Calculated properties

MnZrCl4 (space group P3m1, trigonal) was studied in r2SCAN+U+rVV10, where its formation energy per atom equals -1.77 eV per atom.
Within r2SCAN+rVV10, Cs2ZnGeTe4 (space group C2/c, monoclinic) is found to have a formation energy per atom of -0.75 eV per atom.
Within r2SCAN, rhombohedral lanthanum oxyfluoride is found to have a formation energy per atom of -4.16 eV per atom. When LaOF (R-3m) is measured, the formation enthalpy is -1211 kJ/mol (powder, 298 K, oxide melt drop solution calorimetry).
Within r2SCAN, Cu3AgP8 (space group P1, triclinic) is found to have a formation energy per atom of -0.13 eV per atom.
LaEuSbTe (space group P4/mmm, tetragonal) was studied in r2SCANh, where its formation energy per atom equals -1.79 eV per atom.
KGaAl2SnP4 (space group P6_3mc, hexagonal) was studied in r2SCAN+rVV10, where its formation energy per atom equals -0.55 eV per atom.
Within HSEsol, SrAs2Te8Se2 (space group C222_1, orthorhombic) is found to have a formation energy per atom of -0.23 eV per atom.
Within HSE06+D3, TeS2 (tellurium disulfide) (space group P-3m1, trigonal) is found to have a formation energy per atom of 0.13 eV per atom.
Na3NbO4 (sodium orthoniobate) (space group P2/c, monoclinic) was studied in r2SCAN+rVV10, where its formation energy per atom equals -2.46 eV per atom.
Within r2SCAN+rVV10, Sr2Mg(BO3)2 (space group R-3m, rhombohedral) is found to have a formation energy per atom of -3.10 eV per atom.
Mg2BN2Cl (space group R-3m, rhombohedral) was studied in r2SCAN, where its formation energy per atom equals -1.39 eV per atom.
Within r2SCAN, CF-type monocalcium aluminate is found to have a formation energy per atom of -3.31 eV per atom. When CaAl2O4 (amorphous) is measured, the formation enthalpy is -545 kcal/mol (298 K, glass).
Tl2AgAl3Si3O12 (space group Cc) was studied in r2SCAN, where its formation energy per atom equals -2.62 eV per atom.
NaScS2 (space group R-3m, rhombohedral) was studied in r2SCAN, where its formation energy per atom equals -2.02 eV per atom.
Within r2SCAN, Mo6ReIr (space group Pm-3, cubic) is found to have a formation energy per atom of -0.06 eV per atom.
IrMoO4 (space group Cmmm) was studied in r2SCAN+U, where its formation energy per atom equals -1.54 eV per atom.
Within HSE06, InGa2N3 (space group Cmc2_1, orthorhombic) is found to have a formation energy per atom of -0.34 eV per atom.
Within r2SCAN+rVV10, Sn5P12S5 (space group Pm) is found to have a formation energy per atom of -0.21 eV per atom.
KBiO3 (potassium bismuthate) (space group Cmcm, orthorhombic) was studied in HSE06, where its formation energy per atom equals -1.05 eV per atom.
Within r2SCAN+rVV10, HgBS (space group P-3m1) is found to have a formation energy per atom of -0.28 eV per atom.
orthorhombic gadolinium scandate was studied in r2SCAN, where its formation energy per atom equals -3.80 eV per atom.
Within r2SCAN+U, LaCr3O6 (space group C2/m, monoclinic) is found to have a formation energy per atom of -2.74 eV per atom.
Y3Cu2Al7 (space group R-3m, rhombohedral) was studied in r2SCAN, where its formation energy per atom equals -0.54 eV per atom.
Within r2SCANh, CsZr2Ti3NbO13 (space group P-1, triclinic) is found to have a formation energy per atom of -3.27 eV per atom.